Computed values

Within DFT-r2SCAN, SrTiO₃ (strontium titanate) [P4mm] (+0.8% biaxial strain parallel to (001)) is found to have an energy difference ΔE with respect to the unstrained lattice of 1.812 meV/atom and a direction-averaged in-plane stress σip (positive for tension) of 2.901 GPa.

Within DFT-r2SCAN, PbHfO₃ (lead hafnate) [Amm2] is found to have a theoretical band-gap energy of 3.08 eV. Experiment gives PbHfO3 (perovskite, Pbam) a band gap of 3.4 eV (optical measurement).

Within DFT (LDA), B2 VMn (remark: doubtful) is found to have a DOS within ~0.2 eV of EF of 0.355 states/eV per atom.

LaLuAl2O6 [I-42m] (+2% biaxial strain in the (001) plane) was studied in DFT-PBE, where its electron band mass equals 0.80 m_e.